Calculated properties

Ga$_2$B$_3$N$_3$P$_2$ (Cm), at 15 gigapascals by PET-MAD-S 1.6 (machine-learned potential) -> cell volume per atom 10 A^3/atom
ordered Hf$_{0.25}$Ti$_{0.75}$Si (Pmc2$_1$) by r2SCAN+rVV10 -> electronic density of states near the Fermi level (within about 0.4 eV) 0.341 states/eV per atom
NiZnInSb (P3m1) by DFT-PBE -> length of lattice vector a 4.242 Å, lattice constant c 5.082 Å, ρ 7.560 g/cc, ⟨d$_{NN}$⟩ 2.601 Å
Ni3Cu3Sn2 (Pmm2) by DFT-PBEsol -> ΔE$_f$ -0.1 eV per atom
Zn$_4$CdMgO$_6$ (Cm) by DFT (LDA) (remark: doubtful: it includes the strain energy of another functional's geometry) -> ΔE$_f$ -1.7 eV per atom
ordered In$_{0.5}$Ga$_{0.5}$ (R-3m) by SevenNet-0 (machine-learned potential) -> energy relative to the CsCl-type phase 0.76 meV atom⁻¹
CSiO$_4$ (F-43m) by PW91 -> calculated band gap 6.0 eV
ordered EuGa$_{0.5}$Al$_{1.5}$ (R-3m) by DFT-PBEsol -> cell volume per atom 21 A^3/atom
moganite (SiO$_2$), uniaxial ε_[001] = +2%, ε$_⊥$ = 0 by HSE06@PBE -> calculated minimum vertical band gap 7.912 eV [expt.: unstrained SiO2 (P42/mnm): optical gap 8.75 eV (single crystal, 290 K, optical absorption threshold)]
NaAs (P2$_1$2$_1$2$_1$), at 2 gigapascals by PET-OMat-S (machine-learned potential) -> cell volume per atom 23 A^3/atom
SnZn$_2$GeO$_6$ (R3), biaxially strained by +3% in the (0001) plane, cell otherwise fixed by DFT (r2SCAN) -> E$_{strain}$ 29.17 meV atom⁻¹, average in-plane normal stress (+ tensile, − compressive) 14.12 GPa
SnSe, sheet, +1% biaxial strain in its plane by DFT-PBEsol -> ionization energy 4.3 eV
CoMnSeTe (P3m1), [0001] axis strained uniaxially by +1.5% by DFT (r2SCAN) -> electronic density of states near the Fermi level (within about 0.2 eV) 0.432 states/eV per atom, mean Fermi speed 4.063 10⁵ m/s, degree of spin polarisation around E$_F$ 37.43 %, max. atomic spin moment m$_s$ 4.094 μB
MgCaO$_2$ (R-3m) by SevenNet-0 (machine-learned potential) -> cell volume per atom 12 A^3/atom
NiTiSi$_4$ (R-3m) by MACE-MPA-0 (machine-learned potential) -> lowest zone-centre optic mode frequency (negative when imaginary) 143.3 cm⁻¹
MgGeN$_2$ (P3m1), [0001] axis strained uniaxially by -1.5% by MACE-MPA-0 (machine-learned potential) -> E$_{strain}$ 2.063 meV atom⁻¹, σ (uniaxial, tension positive) -3.518 GPa
Au$_2$In$_2$O$_3$S$_3$ (C2) by HSE06@PBE -> calculated band gap 1.0 eV
elpasolite LaNaCs$_2$Cl$_6$ by optB88-vdW -> cell volume per atom 33 A^3/atom
ordered MoS$_{0.25}$Se$_{1.75}$ (P3m1), (0001) biaxial strain, ε = -2.4% by DFT (LDA) -> calculated band gap 0.6 eV
ZnPb$_2$Se$_3$ (P3m1) by GLLB-SC -> m$_e$* 0.52 m₀
FePd (Pm-3m), using the CoFe cell parameters by DFT (LDA) (remark: doubtful) -> degree of spin polarisation around E$_F$ -44.72 %
Mn$_3$Cd$_2$O$_8$ (C2/m), using the Zn$_2$Mn$_3$O$_8$ cell parameters by DFT-PBEsol -> max. atomic spin moment m$_s$ 2.368 μB
SrZrSe3 (P63/mmc), at 1 GPa by DFT-PBEsol (remark: doubtful) -> electronic density of states near the Fermi level (within about 0.2 eV) 0.289 states/eV per atom
ordered In$_{0.75}$Ga$_{0.25}$Te (P3m1), (0001) biaxial strain, ε = +2% by CHGNet 0.3.0+D3(BJ) (machine-learned potential) -> E$_{strain}$ 1.412 meV atom⁻¹, average in-plane normal stress (+ tensile, − compressive) 0.294 GPa